Calculated properties

DFT (r2SCAN) run on U3Rh4Ge4 (#71) finished: maximum magnetic moment on an individual atom = 2.30 μ_B, magnetisation μ0M = 0.00 T, unsigned degree of spin polarisation at EF = 0.0 %, ferromagnetic stabilization energy relative to the lowest competing magnetic order = -29 meV per magnetic atom
r²SCAN+U+rVV10 run on W2HI2Br3 (#12) finished: maximum magnetic moment on an individual atom = 1.99 μ_B, magnetisation μ0M = 0.00 T
r²SCAN+U run on VP2O7 (#15) (remark: the magnetic order is undecided) finished: maximum magnetic moment on an individual atom = 0.72 μ_B, magnetisation μ0M = 0.00 T, ferromagnetic stabilization energy relative to the lowest competing magnetic order = 0.0 meV per magnetic atom
DFT (r2SCAN) run on MgCu2-type ThRu2 (remark: the magnetic order is undecided) finished: maximum magnetic moment on an individual atom = 0.24 μ_B, unsigned degree of spin polarisation at EF = 48 %
DFT (PBE) run on CsMn2SnO6 (Pm) finished: maximum magnetic moment on an individual atom = 3.10 μ_B, magnetisation μ0M = 0.00 T, ferromagnetic stabilization energy relative to the lowest competing magnetic order = -31 meV per magnetic atom
DFT (PBE) run on Fe4Pt (#166) finished: maximum magnetic moment on an individual atom = 2.76 μ_B, magnetisation μ0M = 2.07 T, unsigned degree of spin polarisation at EF = 55 %, ferromagnetic stabilization energy relative to the lowest competing magnetic order = 67 meV per magnetic atom
r²SCAN+U run on Fe2Mo3O12 (Pm) finished: maximum magnetic moment on an individual atom = 4.01 μ_B, magnetisation μ0M = 0.00 T, ferromagnetic stabilization energy relative to the lowest competing magnetic order = -4 meV per magnetic atom [experiment: Fe2Mo3O12 (P21/c): ordered moment 4.34 μB (for Fe, neutron diffraction)]
r²SCAN+rVV10 run on RbFeTe2 (F222) finished: maximum magnetic moment on an individual atom = 3.38 μ_B, magnetisation μ0M = 0.00 T, ferromagnetic stabilization energy relative to the lowest competing magnetic order = -325.4 meV per magnetic atom
DFT (PBE) run on CoAl2CrO6 (R3) finished: maximum magnetic moment on an individual atom = 2.26 μ_B, magnetisation μ0M = 0.00 T, ferromagnetic stabilization energy relative to the lowest competing magnetic order = -10 meV per magnetic atom
r²SCAN+U run on MnCrTi2O6 (P1) finished: maximum magnetic moment on an individual atom = 4.11 μ_B, magnetisation μ0M = 0.11 T, ferromagnetic stabilization energy relative to the lowest competing magnetic order = -55 meV per magnetic atom
r²SCAN+U run on CrAsO3 (chromic arsenite) (#62) finished: maximum magnetic moment on an individual atom = 2.50 μ_B, magnetisation μ0M = 0.00 T, ferromagnetic stabilization energy relative to the lowest competing magnetic order = -2 meV per magnetic atom
DFT (r2SCAN) run on Os9Al7 (#221) finished: maximum magnetic moment on an individual atom = 1.08 μ_B, magnetisation μ0M = 0.00 T, unsigned degree of spin polarisation at EF = 0.0 %, ferromagnetic stabilization energy relative to the lowest competing magnetic order = -103 meV per magnetic atom
DFT (PBE) run on Rb4Fe4O7Cl2 (#147) finished: maximum magnetic moment on an individual atom = 3.16 μ_B, magnetisation μ0M = 0.00 T, ferromagnetic stabilization energy relative to the lowest competing magnetic order = -651 meV per magnetic atom
DFT (r2SCAN) run on LaMn2Al2 (I4/mmm) finished: maximum magnetic moment on an individual atom = 3.93 μ_B, magnetisation μ0M = 0.00 T, unsigned degree of spin polarisation at EF = 0.0 %, ferromagnetic stabilization energy relative to the lowest competing magnetic order = -166.8 meV per magnetic atom
r²SCAN+U run on Na4NiOF4 (#129) finished: maximum magnetic moment on an individual atom = 1.66 μ_B, magnetisation μ0M = 0.00 T, ferromagnetic stabilization energy relative to the lowest competing magnetic order = -48 meV per magnetic atom
DFT (r2SCAN) run on Mn6FeGaSi2 (#87) finished: maximum magnetic moment on an individual atom = 3.38 μ_B, magnetisation μ0M = 0.40 T, unsigned degree of spin polarisation at EF = 58 %, ferromagnetic stabilization energy relative to the lowest competing magnetic order = -131 meV per magnetic atom
DFT (PBE) run on Cr2IrPt5 (#65) finished: maximum magnetic moment on an individual atom = 2.61 μ_B, magnetisation μ0M = 0.48 T, unsigned degree of spin polarisation at EF = 50 %, ferromagnetic stabilization energy relative to the lowest competing magnetic order = 71 meV per magnetic atom
r²SCAN+U run on Fe9Ge3O16 (#6) finished: maximum magnetic moment on an individual atom = 3.92 μ_B, magnetisation μ0M = 0.00 T, ferromagnetic stabilization energy relative to the lowest competing magnetic order = -64.5 meV per magnetic atom
DFT (r2SCAN) run on MnGe (manganese monogermanide) (#194) finished: maximum magnetic moment on an individual atom = 3.31 μ_B, magnetisation μ0M = 1.10 T, unsigned degree of spin polarisation at EF = 25 %, ferromagnetic stabilization energy relative to the lowest competing magnetic order = 26 meV per magnetic atom [experiment: MnGe (B20 cubic, P213): ordered moment 1.83 μB (for Mn, 10 K, neutron powder diffraction); MnGe (cubic B20 (FeSi type), P213): saturation moment per atom 1 μB (ceramic, high-field magnetisation)]
r²SCAN+U run on MnPuF6 (#225) finished: maximum magnetic moment on an individual atom = 4.15 μ_B, ferromagnetic stabilization energy relative to the lowest competing magnetic order = 31 meV per magnetic atom
r²SCAN+U run on NaV4O8 (Pm) finished: maximum magnetic moment on an individual atom = 1.14 μ_B, magnetisation μ0M = 0.00 T, ferromagnetic stabilization energy relative to the lowest competing magnetic order = -20.8 meV per magnetic atom
HSE06+D3 run on Rb3Fe2Cl9 (P63mc) finished: maximum magnetic moment on an individual atom = 4.01 μ_B, magnetisation μ0M = 0.00 T, ferromagnetic stabilization energy relative to the lowest competing magnetic order = -64 meV per magnetic atom
r²SCAN+U run on CsMo2F7 (#123) finished: maximum magnetic moment on an individual atom = 1.68 μ_B, magnetisation μ0M = 0.00 T, ferromagnetic stabilization energy relative to the lowest competing magnetic order = -68 meV per magnetic atom
DFT (r2SCAN) run on K2BiRuO6 (R-3) finished: maximum magnetic moment on an individual atom = 1.38 μ_B, magnetisation μ0M = 0.00 T, ferromagnetic stabilization energy relative to the lowest competing magnetic order = -240.2 meV per magnetic atom